Computed values

formula, symmetry, method, volume of the MLFF-optimized structure without DFT optimization [Å³/atom], energy of formation ΔE_f from a machine-learned interatomic potential at the geometry optimized with that potential rather than DFT [eV/atom], "energy relative to competing phases from a machine-learning potential, on a geometry optimized with the potential but not with DFT [meV per atom]", measured
BaSn4, P6/mmm, "a learned potential, on a structure that the potential relaxed and DFT didn't", 29.94, -0.382, 43, -
MoGeB, Cmcm, "a learned potential, on a structure that the potential relaxed and DFT didn't", 11.75, -0.089, 238, -
monoclinic B2O3, "C2, No. 5", "a learned potential, on a structure that the potential relaxed and DFT didn't", 11.21, -2.658, 28, "B2O3 (P3121): volume 9.05 Å³/atom (diffraction); B2O3 (amorphous): formation enthalpy -299.84 kcal/mol (298 K, glass)"
K2NaB3F12, P212121, "a learned potential, on a structure that the potential relaxed and DFT didn't", 15.26, -3.228, 32, -
tetragonal AlRe5W2B2, "P4/mbm, No. 127", "a learned potential, on a structure that the potential relaxed and DFT didn't", 12.91, -0.093, 137, -
tetragonal LiBF4, "I4_1/a, No. 88", "a learned potential, on a structure that the potential relaxed and DFT didn't", 10.59, -3.181, 38, "LiBF4 (P3121): volume 12.67 Å³/atom (200 K, diffraction), formation enthalpy -1843 kJ/mol (298.15 K, National Bureau of Standards critical evaluation of thermochemical measurements)"
cubic Al3Ca4B3O12Te, "P-43n, No. 218", "a learned potential, on a structure that the potential relaxed and DFT didn't", 14.16, -3.103, 69, -
trigonal Yb2OF2, "P-3m1, No. 164", "a learned potential, on a structure that the potential relaxed and DFT didn't", 14.08, -3.620, 43, -
cubic BiNa12Cs, "Fm-3c, No. 226", "a learned potential, on a structure that the potential relaxed and DFT didn't", 39.97, -0.067, 67, -
orthorhombic La3GeN, "Pnma, No. 62", "a learned potential, on a structure that the potential relaxed and DFT didn't", 25.03, -0.979, 18, -
ZrPd2, I4/mmm, "a learned potential, on a structure that the potential relaxed and DFT didn't", 16.74, -0.822, 7, -
orthorhombic GaHfSi, "Cmcm, No. 63", "a learned potential, on a structure that the potential relaxed and DFT didn't", 16.87, -0.546, 41, -
YNi2Pt3, P6/mmm, "a learned potential, on a structure that the potential relaxed and DFT didn't", 15.99, -0.615, 55, -
cubic Pb6NiY2, "Fm-3m, No. 225", "a learned potential, on a structure that the potential relaxed and DFT didn't", 26.38, -0.155, 202, -
Zr3Be3SiB2, P-62m, "a learned potential, on a structure that the potential relaxed and DFT didn't", 12.49, -0.669, 44, -
cubic Nb3P2Se5, "I-43m, No. 217", "a learned potential, on a structure that the potential relaxed and DFT didn't", 17.96, -0.818, 32, -
tetragonal Zn2Nb2Li, "I4/mmm, No. 139", "a learned potential, on a structure that the potential relaxed and DFT didn't", 16.71, 0.078, 207, -
monoclinic Bi2Pb3O2F2, "P2/m, No. 10", "a learned potential, on a structure that the potential relaxed and DFT didn't", 24.25, -1.166, 118, -
Re5Pt3, Amm2, "a learned potential, on a structure that the potential relaxed and DFT didn't", 14.55, -0.139, 62, -
triclinic SrS2O7, "P1, No. 1", "a learned potential, on a structure that the potential relaxed and DFT didn't", 14.80, -2.028, 25, -
tetragonal Sn4RhLiNa2, "P4/mmm, No. 123", "a learned potential, on a structure that the potential relaxed and DFT didn't", 21.23, -0.326, 46, -
orthorhombic Be4K3P5O18, "P2_12_12, No. 18", "a learned potential, on a structure that the potential relaxed and DFT didn't", 13.79, -2.762, 32, -
rhombohedral ScYB3H, "R-3m, No. 166", "a learned potential, on a structure that the potential relaxed and DFT didn't", 10.62, -0.696, 104, -
La2Rh2Au, P4/mbm, "a learned potential, on a structure that the potential relaxed and DFT didn't", 21.80, -0.686, 34, -